DFT results

Crystal	Space group	Case	Functional	Remark	Result	measured
AlBP2	P-4m2	-	r2SCAN	-	wavenumber of the lowest-lying optical phonon at the Brillouin zone centre (negative if imaginary) 204.5 cm-1	-
RuO2	I41/amd	-	PBEsol	-	mean atomic volume 11.8 A^3/atom	RuO2 (P42/mnm): volume = 10.45 Å³/atom (diffraction)
MgBi2SnO6	R3	-	MACE-MPA-0 (machine-learned potential)	-	modulus of rigidity (Hill average) 39.22 GPa; Hill Young's modulus EH 102.2 GPa; elastic stiffness coefficient c11 174.0 GPa; elastic stiffness coefficient c12 93.29 GPa; elastic stiffness coefficient c13 36.30 GPa; elastic stiffness coefficient c33 125.7 GPa	-
HfZr5N6	C2/m	-0.75% isotropic strain within the (010) plane	PET-OMAD-S (machine-learned potential)	-	strain energy 1.954 meV per atom; mean in-plane normal stress in the tension-positive convention -3.591 GPa	-
GeSiO4	P21/c	-1.2% isotropic strain within the (010) plane	PET-MAD-S 1.6 (machine-learned potential)	-	mean atomic volume 8.4 A^3/atom	-
TaRhTe4	-	2D form	PBE	-	electron affinity χ 4.42 eV	-
GaB5N5P	P3m1	-	LDA	-	density of states within about 0.4 eV of the Fermi energy 0.253 states/eV per atom	-
PMnO3	P4mm	-	PBE	not the ground state; doubtful	density of states within about 0.4 eV of the Fermi energy 0.647 states/eV per atom	-
MoGa4	Immm	-	PBEsol	-	density of states within about 0.2 eV of the Fermi energy 0.282 states/eV per atom	-
ε-Co3N	-	-	SevenNet-l3i5 (machine-learned potential)	-	mean atomic volume 9.9 A^3/atom	-
Tl2Pb2CrO6	I4/mmm	lattice fixed to that of Tl2Pb2CuO6	r2SCAN	-	calculated Eg 0.00 eV	-
AgFeC2O6	R-3	-1% uniaxial deformation along [0001]	PBE	not the ground state	largest local spin magnetic moment μ_spin 3.805 Bohr magnetons; strain energy 0.161 meV per atom; uniaxial stress (+ tensile, − compressive) -0.486 GPa	-